AgAlS2 (P63/mmc) by evGW@r2SCAN -> calculated lowest direct band-gap energy E_dir 3.398 eV [measured: AgAlS2 (I-42d): band gap = 3.19 eV (single crystal, 300 K, thermoreflectance)]
Au₂HfCl₂Br₄ (C2/m, monoclinic) by HSE06 hybrid DFT -> calculated lowest direct band-gap energy E_dir 2.780 eV
indium aluminum selenide In₃AlSe₆ (Cm, monoclinic) by DFT-LDA -> calculated lowest direct band-gap energy E_dir 0.530 eV
Li2TiN2 (P-3m1) by vdW-DF2 -> calculated lowest direct band-gap energy E_dir 1.353 eV
CdSnS2 (C2/m), +2.4% biaxial strain in the (001) plane by HSE06 hybrid DFT -> calculated lowest direct band-gap energy E_dir 1.049 eV
sodium yttrium silver selenide NaY₂AgSe₄ (P2/m, monoclinic), -2% [010] uniaxial strain by HLE17 -> calculated lowest direct band-gap energy E_dir 2.417 eV
lithium silver oxide LiAgO₂ (C2/c, monoclinic) by HSEsol+SOC -> calculated lowest direct band-gap energy E_dir 2.969 eV, hole effective mass (harmonic mean over directions) 1.700 m₀
Ge2SSe3 (Cm), -3.6% biaxial strain in the (001) plane, other dimensions held by GLLB-SC -> calculated lowest direct band-gap energy E_dir 2.095 eV
Ba2ZrHfO6 (P4/mmm) by AM05 -> calculated lowest direct band-gap energy E_dir 3.468 eV
Rb₂ClBr (P4/mmm, tetragonal) by DFT-LDA -> calculated lowest direct band-gap energy E_dir 4.394 eV
indium gallium bismuth sulfide InGaBi₂S₂ (Cm, monoclinic) by HSEsol+SOC (remark: doubtful: the differences between the cells may be largely numerical noise or rounding) -> calculated lowest direct band-gap energy E_dir 0.427 eV
strontium lead selenide SrPbSe₂ (P4/mmm, tetragonal) by DFT-LDA -> calculated lowest direct band-gap energy E_dir 0.600 eV